Computed values

MACE-MPA-0 (machine-learned potential) predicts that Ba3OP2Zn (P4/mmm, No. 123) (remark: without LO-TO splitting) has a maximum zone-center phonon frequency (no LO-TO splitting) of 438 1/cm.

r2SCAN+D3(BJ) gives GeO4Zr (P4/nbm, No. 125) ((001) in-plane biaxial strain of +1%) a calculated bandgap of 4.08 eV.

PBEsol gives Pb2SnZnSe4 (Pm) a volume of 30.0 Å³/atom.

r²SCAN predicts that Co5PdPt2 (R3m, No. 160) (FM state) has a net magnetic moment μ of 1.27 μ_B/atom.

LDA+U gives C14H26PdO6 (P-1, No. 2) (remark: doubtful) an average electron effective mass of 5.13 m_0.

r²SCAN gives Al3As6Ga4P (R3m, No. 160) a volume of 22.4 Å³/atom.

AM05 gives AlRh7 (Fm-3m, No. 225) a heat of formation of -0.26 eV per atom.

PBEsol gives CuFeO3 (R-3, No. 148) (remark: doubtful: the gap is so narrow that the bands may be crossed or inverted) a calculated bandgap of 0.02 eV.

PBEsol gives Ba2Ni3Pt (R-3m, No. 166) a lowest zone-center optical phonon frequency (negative if imaginary) of 64.21 1/cm.

In experiments on O3Y2 (Ia-3) at ambient pressure, the volume is 14.90 Å³/atom (295 K, diffraction). MS1 predicts that B-type O3Y2 (pressure: 20 GPa) has a volume of 12.4 Å³/atom.

AM05 predicts that Al4NP2Sb (P3m1, No. 156) has a density of states within about 0.2 eV of the Fermi energy of 0.110 states/eV per atom.

PBEsol predicts that In2Ir2La (I4/mmm, No. 139) has a density of states within about 0.2 eV of the Fermi energy of 0.544 states/eV per atom, an elastic modulus C11 of 126.8 GPa, an elastic modulus C12 of 108.5 GPa, an elastic modulus C13 of 100.3 GPa, an elastic modulus C33 of 170.6 GPa and an elastic modulus C44 of -1.29 GPa.